When BiTi11Ge11TaO48 in Amm2 is calculated with HSE06 hybrid DFT, the density is 5.66 g/cm³ and the energy above competing phases is 64 meV/atom.
When Mg5 O7 Zn2 in R3̄m, #166 is calculated with derived from a search for surface states (r²SCAN), the share of the crystal's semilocal gap that the face keeps is 86 %.
When HfTeO4 in Pna21 is calculated with r2SCAN meta-GGA, the bulk modulus is 95 GPa.
We ran r²SCAN+rVV10 on the (010) surface plane of β-SnSe in Cmcm, #63 and found that its ionization potential is 4.4 eV. As measured, SnSe (orthorhombic (GeS-type, Pnma)) has an ionisation energy of 4.92 eV ((100) face, XPS secondary cut-off).
We ran r²SCANh on Ga13 In2 O24 Rh1 in P1, #1 and found that its density is 6.28 g/cm³.
When Ba1 Ga1 Li1 Mg1 N4 Si1 in I4̄, #82 is calculated with r²SCAN+rVV10, the density is 4.78 g/cm³, the energy above competing phases is 29 meV/atom and the cohesive energy is 4.69 eV/atom.
When Ag2 H1 Pt6 Sn8 in Amm2, #38 (ISPIN = 1) is calculated with r2SCAN meta-GGA, the energy of formation is -0.3 eV per atom.
When the (110) surface plane of Ga4 In1 Sb5 in Cmc2₁, #36 is calculated with r2SCAN meta-GGA, the surface energy is 0.5 J/m².